{"formula": "NaTl2CrO4", "sg": "Imm2", "xc": "r2SCAN+U", "net moment [μB per atom]": 0.12}
{"formula": "alpha-Ga-type B", "xc": "DFT (PBE)", "shear modulus [GPa]": 270, "Young's modulus [GPa]": 609, "experimental value": "B (phase not stated): shear modulus 203 GPa; B (β, R-3m): Young's modulus 440 GPa"}
{"formula": "WRe2B", "sg": "Cmcm", "xc": "r2SCAN meta-GGA", "theoretical band gap [eV]": 0.00}
{"formula": "CsK2ScV2O8", "sg": "P-3m1", "xc": "r2SCAN+rVV10", "shear modulus [GPa]": 39.4, "Young's modulus [GPa]": 97.9}
{"formula": "H5As3O10", "sg": "P1", "xc": "r2SCAN meta-GGA", "volume [Å³ per atom]": 12.4, "experimental value": "H5As3O10 (P-1): volume 10.29 Å³/atom (diffraction)"}
{"formula": "CeMg8Zn", "sg": "C2/m", "xc": "r2SCAN meta-GGA", "theoretical band gap [eV]": 0.00}
{"formula": "CoPtF6", "sg": "R-3", "xc": "r2SCAN+U", "energy of formation [eV per atom]": -1.89}
{"formula": "NaFeO2", "sg": "P63mc", "xc": "r2SCAN+U", "largest atomic moment [μB]": 4.02, "magnetisation [T]": 0.00, "lead of parallel spins over the best other order [meV per magnetic atom]": -1, "experimental value": "NaFeO2 (R-3m): saturation moment per atom 1.25 μB (in a saturating field, pulsed-field magnetization to 25 T); NaFeO2 (β, Pna21): ordered moment 4.2 μB (for Fe, 290 K)"}
{"formula": "Fe10B3", "sg": "C2/c", "xc": "r2SCAN meta-GGA", "density [g/cm³]": 7.44, "energy above competing phases [meV/atom]": 59, "cohesive energy [eV/atom]": 5.13, "states at Fermi level [per eV per atom]": 0.41}
{"formula": "VOF3", "sg": "P42nm", "xc": "r2SCAN+D4", "energy of formation [eV per atom]": -2.88}
{"formula": "CsMnFeSe3", "sg": "Ama2", "xc": "r2SCAN+rVV10", "theoretical band gap [eV]": 0.62}
{"formula": "DyB3O6", "sg": "P21/c", "xc": "HSE06 hybrid DFT", "remark": "4f levels left out", "theoretical least direct gap [eV]": 6.66}